According to GGA-PBE, TiSi$_5$C$_6$ (space group P3m1) has a bulk modulus B of 201 GPa. According to MACE-MPA-0 (machine-learned potential), scandium nitride (ScN) (space group P6$_3$/mmc) (starting from the NiAs-type structure) has a bulk modulus B of 184 GPa. In the lab, ScN (Fm-3m) shows a bulk modulus of 221 GPa (powder, synchrotron XRD in a diamond anvil cell to 53.9 GPa). At the rev-vdW-DF2 level, ordered Ge$_{0.5}$Sn$_{0.5}$O (space group P2$_1$/m) (with the lattice vectors of CdSnO$_2$) shows a calculated smallest direct gap of 1.088 eV. According to GGA-PBE, HfZr2SnO8 (space group P-4m2) has a calculated energy gap of 2.40 eV. According to PW91, MnFeIn4O8 (space group F-43m) (+2% biaxial strain in the (001) plane) (remark: not the ground state) has a net magnetization of 0.65 Bohr magnetons per atom. According to r²SCAN+D3(BJ), Sn$_2$ZrHfS$_8$ (space group Pm) ((001)-plane biaxial strain: +2%, cell clamped out of plane) has a calculated energy gap of 1.18 eV. At the PBE+D3(BJ) level, W$_2$NbTaS$_8$ (space group Pmm2) ((010)-plane biaxial strain: +4.5%, cell clamped out of plane) (remark: doubtful) shows an electronic density of states near the Fermi level (within about 0.4 eV) of 0.397 states/eV per atom. At the r²SCAN level, AlAgSTe (space group Pmm2) shows a formation energy from the elements of -0.38 eV atom⁻¹.